DFT results

formula, space group, experiment, method, remark, formation energy [eV per atom]
Al2SiS, I-42d, -, PET-MAD-S 1.6 (machine-learned potential), -, -0.4
ScZrP2, R-3m, -, PBEsol, -, -1.5
Ba2ZnO3, Immm, -, r2SCAN+rVV10, -, -2.4
ZnTlInSnP4, I-4, -, r2SCAN+rVV10, -, -0.2
SrPbSO6, P312, -, r2SCAN+rVV10, -, -1.5
LaPtSb, F-43m, -, optB88-vdW, -, -1.1
Sc3As2S, P-3m1, -, HSE06, -, -1.8
RaPdI6, R-3m, -, optB86b-vdW, -, -1.1
Sr2CuAg3Te4, C222, -, PET-OMat-S (machine-learned potential), -, -0.7
Pt2Se2ClF3, P1, -, r2SCAN+rVV10, -, -1.0
WRh3, Pm-3m, -, r2SCAN, -, -0.2
ZnCd2Te3, Cmc21, -, LAK, doubtful: it includes the strain energy of another functional's geometry, -0.6
ZnAs2 (zinc diarsenide), I4122, ZnAs2 (P21/c): formation enthalpy -73.61 kJ/mol (emf of a molten-salt cell), r2SCAN+rVV10, -, -0.1
Mg3ZnZr4Bi4, I4mm, -, PBEsol, -, -0.4
Ba2SrIn2P4, C2/m, -, PET-MAD-S 1.6 (machine-learned potential), -, -1.0
Li3Lu2ScPt3Ge3, Imm2, -, HSE06, -, -1.0
Al2In2P3Sb, Pmm2, -, r2SCAN, -, -0.4
IrIn2, Fm-3m, -, PET-OMAD-S (machine-learned potential), -, -0.1
CuZnSn2O6, R3, -, LDA, doubtful: it includes the strain energy of another functional's geometry, -1.5
ScInAl2N4, P2/m, -, MACE-MPA-0+D3(BJ) (machine-learned potential), -, -1.1
W2Ta2C3, C2/m, -, optB86b-vdW, doubtful: it includes the strain energy of another functional's geometry, -0.4
TaNb2Hg6In3, Cmmm, -, BEEF-vdW, -, 0.4
SrGa2S2Se2, Cccm, -, optB86b-vdW, doubtful: it includes the strain energy of another functional's geometry, -1.2
CdTlF6, R-3, -, r2SCAN+SOC, -, -1.8